- cubic Lu₂NiRu (Fm3̄m), wavelength: 633, thickness: 10: PBEsol minimum plasma energy over polarizations 4.28 eV, optical reflectance for 633 nm light 50 %, plasmonic figure of merit −ε′/ε″ at 633 nm 0.15, lightness L* 73, CIELAB a* 1, b* color value (+ yellow, − blue) 6
- rhombohedral Ta₂SbS₄ (R3m): r²SCAN magnetic moment per atom 0.00 μB per atom
- CsAlH4 (I41/amd): r2SCAN+rVV10 ΔEf -0.30 eV atom⁻¹; vs measured: CsAlH4 (phase not stated): formation enthalpy = -164.8 kJ/mol (single crystal)
- cubic Pa₃HfCo₄Sn₄ (P4̄3m): r²SCAN magnetic moment per atom 0.00 μB per atom
- tetragonal NaMg₂Pd₂Pt (P4/mmm), element: Na: r²SCAN E_bind (least tightly bound Na atom) 1.24 eV, extraction voltage of the most weakly bound Na atom 1.24 V, volume occupied by the most loosely bound sodium atom 7.2 Å^3, net magnetic moment of the cell with one Na atom removed relative to the pristine cell 0.00 Bohr magnetons
- tetragonal Pd₅InBr (P4/mmm): PBEsol magnetic moment per atom 0.00 μB per atom
- YScS2 (R-3m): r²SCAN ΔEf -2.17 eV atom⁻¹
- orthorhombic MgHgCl₃ (Immm): HSE06 calculated direct gap Eg^dir 2.42 eV
- Cs2YCuBr6 (Cm): r²SCAN ΔEf -1.78 eV atom⁻¹
- CsHBr4 (Cm): r²SCAN ρ 3.72 g/cc, E_coh per atom 2.21 eV atom⁻¹
- tetragonal TiOF (P4/mmm): r²SCAN volume 10.7 Å³ per atom
- Ba2CdSe3 (Pnma): r²SCAN volume 31.7 Å³ per atom; vs measured: volume = 30.79 Å³/atom (diffraction)